formula	symmetry	method	result	measured
Ag4CdHgSi2Se2Te6	Cm	DFT-HSE06	density 5.933 g/cm³; mean distance to the nearest neighbour 2.536 Å; lattice constant a 12.58 Å; lattice constant b 8.802 Å; lattice constant c 8.719 Å; β of the conventional cell 90.74 °	-
Sr2CaV2O7	Amm2, No. 38	DFT-r2SCAN	density 4.958 g/cm³; mean distance to the nearest neighbour 2.062 Å; lattice constant a 5.358 Å; lattice constant b 5.358 Å; lattice constant c 20.03 Å; mean distance from Sr to its 9 nearest neighbours 2.645 Å	-
CaMgTe2Mo2O12	P-4, No. 81	r2SCAN+rVV10	density 4.813 g/cm³; mean distance to the nearest neighbour 1.856 Å; lattice constant a 5.228 Å; lattice constant c 8.882 Å; mean distance from Mg to its 6 nearest neighbours 2.262 Å; mean distance from Ca to its 6 nearest neighbours 2.386 Å	-
CsPrCdSe3	Cmcm, No. 63	DFT-PBEsol	density 5.400 g/cm³; mean distance to the nearest neighbour 2.833 Å; lattice constant a 4.336 Å; lattice constant b 15.77 Å; lattice constant c 11.21 Å; mean distance from Se to its nearest neighbour 2.622 Å	density 5.318 g/cm³ (orthorhombic, 153 K, calculated from X-ray cell), a = 4.356, b = 15.747, c = 11.348 Å (153 K, diffraction, on the paper's own axes)
Hf3Zr3CoIn2	P-62m, No. 189	DFT-r2SCAN	density 9.621 g/cm³; mean distance to the nearest neighbour 2.821 Å; lattice constant a 8.076 Å; lattice constant c 3.354 Å; mean distance from Zr to its 2 nearest neighbours 2.579 Å; mean distance from Hf to its 2 nearest neighbours 3.015 Å	-
Zr2TaNbNi4Ge8	I4mm	DFT-r2SCAN	density 8.552 g/cm³; mean distance to the nearest neighbour 2.530 Å; lattice constant a 5.260 Å; lattice constant c 17.86 Å; mean distance from Nb to its 12 nearest neighbours 2.823 Å; mean distance from Ta to its 12 nearest neighbours 2.818 Å	-
CoNiCu5	C2/c, No. 15	DFT-PBEsol	density 9.357 g/cm³; mean distance to the nearest neighbour 2.477 Å; lattice constant a 4.339 Å; lattice constant b 17.50 Å; lattice constant c 4.340 Å; β of the conventional cell 110.3 °	-
Pd3Pt3NiSn	Amm2, No. 38	DFT-r2SCAN	density 14.83 g/cm³; mean distance to the nearest neighbour 2.733 Å; lattice constant a 3.910 Å; lattice constant b 7.866 Å; lattice constant c 7.879 Å; mean distance from Pd to its 12 nearest neighbours 2.778 Å	-